Calculated properties

Compound  Symmetry  lab value  Method  Remark  Result
MgZrH6  R-3m  -  PET-OMAD-S (machine-learned potential)  -  C44 50.25 GPa; Poisson's ratio (Voigt–Reuss–Hill average) 0.244; polycrystalline P-wave velocity 6.815 km s⁻¹; transverse sound velocity vt of the polycrystalline aggregate 3.966 km s⁻¹; Debye temperature ΘD from the average sound velocity 693.0 K
VZn3  Pm-3m  -  WC  -  C44 107.2 GPa; Poisson's ratio (Voigt–Reuss–Hill average) 0.262; polycrystalline P-wave velocity 5.693 km s⁻¹; transverse sound velocity vt of the polycrystalline aggregate 3.233 km s⁻¹; Debye temperature ΘD from the average sound velocity 451.4 K
GeSi5  P3m1  -  PET-MAD-S 1.6 (machine-learned potential)  -  C44 47.63 GPa
Zn2SbI  P3m1  -  LDA  doubtful  C44 9.28 GPa; Poisson's ratio (Voigt–Reuss–Hill average) 0.341
ordered PbS0.5Se0.5  P3m1  -  LDA  -  C44 13.64 GPa
Hg3SSeTe  P3m1  -  Stillinger-Weber (force field)  -  C44 16.40 GPa; Poisson's ratio (Voigt–Reuss–Hill average) 0.351; polycrystalline P-wave velocity 3.005 km s⁻¹; transverse sound velocity vt of the polycrystalline aggregate 1.441 km s⁻¹; Debye temperature ΘD from the average sound velocity 157.5 K
potassium tetrafluoropalladate(II)  I4/mmm  -  MACE-MPA-0 (machine-learned potential)  -  C44 14.46 GPa
RuZrTiN3  P3m1  -  PET-OMat-S (machine-learned potential)  -  C44 126.5 GPa; Poisson's ratio (Voigt–Reuss–Hill average) 0.311; polycrystalline P-wave velocity 7.288 km s⁻¹; transverse sound velocity vt of the polycrystalline aggregate 3.817 km s⁻¹; Debye temperature ΘD from the average sound velocity 580.4 K
CdHgSTe  P3m1  -  PBE+D3(BJ)  doubtful  C44 8.68 GPa; Poisson's ratio (Voigt–Reuss–Hill average) 0.400; polycrystalline P-wave velocity 2.980 km s⁻¹; transverse sound velocity vt of the polycrystalline aggregate 1.217 km s⁻¹; Debye temperature ΘD from the average sound velocity 131.9 K
AgBiAsI  R3m  -  LDA  doubtful  C44 11.30 GPa; Poisson's ratio (Voigt–Reuss–Hill average) 0.382; polycrystalline P-wave velocity 2.872 km s⁻¹; transverse sound velocity vt of the polycrystalline aggregate 1.255 km s⁻¹; Debye temperature ΘD from the average sound velocity 141.0 K
In2GaN3  P3m1  -  PBEsol  -  C44 51.95 GPa; Poisson's ratio (Voigt–Reuss–Hill average) 0.316; Vickers hardness (empirical model) 9.253 GPa; polycrystalline P-wave velocity 5.832 km s⁻¹; transverse sound velocity vt of the polycrystalline aggregate 3.026 km s⁻¹; Debye temperature ΘD from the average sound velocity 417.2 K
AlSn2N  P63/mmc  -  PET-OMAD-S (machine-learned potential)  -  C44 20.15 GPa; Poisson's ratio (Voigt–Reuss–Hill average) 0.339; polycrystalline P-wave velocity 3.909 km s⁻¹; transverse sound velocity vt of the polycrystalline aggregate 1.928 km s⁻¹; Debye temperature ΘD from the average sound velocity 245.2 K
InGaAl4N6  P3m1  -  PET-OMat-S (machine-learned potential)  -  C44 92.82 GPa
LiInTe2  P3m1  -  PBE  doubtful  C44 7.01 GPa; Poisson's ratio (Voigt–Reuss–Hill average) 0.333; polycrystalline P-wave velocity 2.749 km s⁻¹; transverse sound velocity vt of the polycrystalline aggregate 1.377 km s⁻¹; Debye temperature ΘD from the average sound velocity 141.4 K
Mo4S2Se3Te3  P3m1  -  rVV10  -  C44 14.38 GPa; Poisson's ratio (Voigt–Reuss–Hill average) 0.248
platinum  Fm-3m  C44 = 76 GPa (fcc)  r²SCAN  -  C44 63.60 GPa
MnCo3PbGa3  R3  -  MACE-MPA-0 (machine-learned potential)  doubtful: it relaxed to a cell whose proportions differ from the given one's by over 8%  C44 48.67 GPa; Poisson's ratio (Voigt–Reuss–Hill average) 0.351; polycrystalline P-wave velocity 4.064 km s⁻¹; transverse sound velocity vt of the polycrystalline aggregate 1.947 km s⁻¹; Debye temperature ΘD from the average sound velocity 267.0 K
BaSrF4  P4/nmm  -  PET-MAD-S 1.6 (machine-learned potential)  -  C44 31.10 GPa; Poisson's ratio (Voigt–Reuss–Hill average) 0.297; polycrystalline P-wave velocity 4.824 km s⁻¹; transverse sound velocity vt of the polycrystalline aggregate 2.590 km s⁻¹; Debye temperature ΘD from the average sound velocity 328.9 K
antimony trisulfide  R-3m  -  PET-OMAD-S+D3(BJ) (machine-learned potential)  -  C44 33.23 GPa; Poisson's ratio (Voigt–Reuss–Hill average) 0.294
ordered Ga0.5In0.5Sb  P3m1  -  PBE  -  C44 18.56 GPa
ordered Sc0.6In0.4N  R-3m  -  PET-MAD-S 1.6 (machine-learned potential)  -  C44 99.84 GPa; Poisson's ratio (Voigt–Reuss–Hill average) 0.237; polycrystalline P-wave velocity 7.646 km s⁻¹; transverse sound velocity vt of the polycrystalline aggregate 4.487 km s⁻¹; Debye temperature ΘD from the average sound velocity 650.8 K
TiWRh3Co3  P-4m2  -  SevenNet-0 (machine-learned potential)  -  C44 77.46 GPa; Poisson's ratio (Voigt–Reuss–Hill average) 0.392
PtCuAl2  P4/mmm  -  PET-OMat-S (machine-learned potential)  -  C44 78.30 GPa; Poisson's ratio (Voigt–Reuss–Hill average) 0.392
HfTaCSi  R3m  -  SevenNet-0 (machine-learned potential)  -  C44 88.28 GPa; Poisson's ratio (Voigt–Reuss–Hill average) 0.324; polycrystalline P-wave velocity 4.878 km s⁻¹; transverse sound velocity vt of the polycrystalline aggregate 2.489 km s⁻¹; Debye temperature ΘD from the average sound velocity 338.0 K
ordered In0.8Ga0.2N  R3m  -  PET-MAD-S 1.6+D3(BJ) (machine-learned potential)  -  C44 48.23 GPa; Poisson's ratio (Voigt–Reuss–Hill average) 0.328; Vickers hardness (empirical model) 8.706 GPa; polycrystalline P-wave velocity 5.752 km s⁻¹; transverse sound velocity vt of the polycrystalline aggregate 2.910 km s⁻¹; Debye temperature ΘD from the average sound velocity 397.3 K
CoPdNi  P3m1  -  MACE-MPA-0 (machine-learned potential)  -  C44 82.41 GPa; Poisson's ratio (Voigt–Reuss–Hill average) 0.299; polycrystalline P-wave velocity 5.581 km s⁻¹; transverse sound velocity vt of the polycrystalline aggregate 2.990 km s⁻¹; Debye temperature ΘD from the average sound velocity 426.5 K
ordered AlAs0.5P0.5  R3m  -  PET-OMAD-S (machine-learned potential)  -  C44 33.96 GPa
MnCoP  P-62m  -  SevenNet-l3i5 (machine-learned potential)  -  C44 100.4 GPa
HfTaSi2  P4/mmm  -  PET-OMat-S (machine-learned potential)  -  C44 18.06 GPa; Poisson's ratio (Voigt–Reuss–Hill average) 0.345; polycrystalline P-wave velocity 4.561 km s⁻¹; transverse sound velocity vt of the polycrystalline aggregate 2.218 km s⁻¹; Debye temperature ΘD from the average sound velocity 283.0 K
TaZr5C4Si2  P-3m1  -  PET-OMat-S (machine-learned potential)  -  C44 117.9 GPa
NbN  Fm-3m  C44 = 117 GPa (295 K, neutron scattering), Poisson's ratio = 0.26 (sound velocity), Debye temperature = 363 K (calorimetric, heat capacity); NbN (hexagonal epsilon-NbN, P63/mmc): longitudinal speed of sound = 8.77 km/s (ceramic, 300 K, ultrasonic interferometry), transverse speed of sound = 4.91 km/s (ceramic, 300 K, ultrasonic interferometry)  r²SCAN  -  C44 68.12 GPa; Poisson's ratio (Voigt–Reuss–Hill average) 0.337; polycrystalline P-wave velocity 7.703 km s⁻¹; transverse sound velocity vt of the polycrystalline aggregate 3.824 km s⁻¹; Debye temperature ΘD from the average sound velocity 574.4 K
SrTiNi2P2  R3m  -  PET-OMat-S (machine-learned potential)  -  C44 33.16 GPa; Poisson's ratio (Voigt–Reuss–Hill average) 0.303; polycrystalline P-wave velocity 5.492 km s⁻¹; transverse sound velocity vt of the polycrystalline aggregate 2.917 km s⁻¹; Debye temperature ΘD from the average sound velocity 374.8 K